{"compound": "Sc₃B₂AlN₆", "space_group": "Cm, No. 8", "method": "MACE-MPA-0 (machine-learned potential)", "highest zone-centre vibration of the computed cell [cm⁻¹]": 1770}
{"compound": "Li₄TeSeO₈", "space_group": "Amm2, No. 38", "method": "DFT-PBEsol", "density [g/cm³]": 3.758, "mean distance to the nearest neighbour [Å]": 1.813, "lattice constant a [Å]": 6.274, "lattice constant b [Å]": 5.839, "lattice constant c [Å]": 8.742, "mean distance from Se to its 4 nearest neighbours [Å]": 1.672}
{"compound": "SnGeSe₄", "space_group": "P-3m1, No. 164", "system": "Ga dopant on a Ge site, 1 in every 4 substituted", "method": "PBE+D3(BJ)", "lattice constant a [Å]": 3.764, "lattice constant c [Å]": 11.37, "mean distance from the doped site to its 6 nearest neighbours [Å]": 2.622, "change in volume per atom [%]": -1.834}
{"compound": "GeSi3O8", "space_group": "P2/m", "method": "optB86b-vdW", "energy of formation [eV/atom]": -2.60}
{"compound": "NaSbTe2", "space_group": "R-3m", "system": "(11-20) surface, 10.9 Å film", "method": "PBE+D3(BJ)", "electron affinity [eV]": 3.95}
{"compound": "SnSiO4", "space_group": "Cmmm", "system": "Bi substituting for Sn, under +1% of biaxial strain in the (001) plane ({001} on the underlying tetragonal axes), 1 in 4", "method": "vdW-DF-cx", "calculated widest gap near the Fermi level [eV]": 0.965, "calculated gap between filled and empty levels [eV]": 0.000}
{"compound": "diamond-cubic Ge", "space_group": "Fd-3m", "expt.": "a = 5.658 Å (diamond cubic, high purity)", "method": "DFT-r2SCAN", "lattice constant a [Å]": 5.674}
{"compound": "Li₈SbAsV₂O₁₂", "space_group": "C2, No. 5", "method": "DFT-PBE", "remark": "not the ground state", "volume [Å³/atom]": 9.3}
{"compound": "Sn₄S₅Te₃", "space_group": "R3m, No. 160", "method": "SCAN", "density of states within about 0.4 eV of the Fermi level [states/eV per atom]": 0.193}
{"compound": "silver", "space_group": "Fm-3m, No. 225", "expt.": "a = 4.085 Å (fcc), density 10.53 g/cm³ (fcc)", "method": "DFT (LDA)", "lattice constant a [Å]": 4.001, "density [g/cm³]": 11.19, "mean distance to the nearest neighbour [Å]": 2.829, "shortest distance between two atoms [Å]": 2.829}
{"compound": "YPb₂TaO₆", "space_group": "Amm2, No. 38", "method": "SevenNet-l3i5+D3(BJ) (machine-learned potential)", "lowest optical phonon at the zone centre (negative if imaginary) [cm⁻¹]": 38.73}
{"compound": "Zn₅S₃Se₂ (11-20) surface", "space_group": "R3m, No. 160", "system": "3.9 Å thick film", "method": "DFT-PBEsol", "calculated band gap [eV]": 2.81}
{"compound": "Ge₂SbAlTe₅", "space_group": "P3m1, No. 156", "system": "Bi dopant on a Te site (next to 6 Ge), 1 in every 20 substituted", "method": "rev-vdW-DF2", "substitution energy [eV]": 0.96}
{"compound": "InGaAl₂N₄", "space_group": "Pm, No. 6", "method": "mBJ", "calculated widest gap near the Fermi level [eV]": 2.659, "calculated gap between filled and empty levels [eV]": 2.659}
{"compound": "SnGeTeSe", "system": "2D form", "method": "PBE+rVV10L", "remark": "doubtful: it includes the strain energy of another functional's geometry", "energy of mixing from SnGeSe2 and SnGeTe2 as such sheets [meV/atom]": 13.22}
{"compound": "InAlAsBi", "space_group": "R3m, No. 160", "system": "Se dopant on an As site, 1 in every 7 substituted", "method": "DFT-r2SCAN", "substitution energy [eV]": 0.11}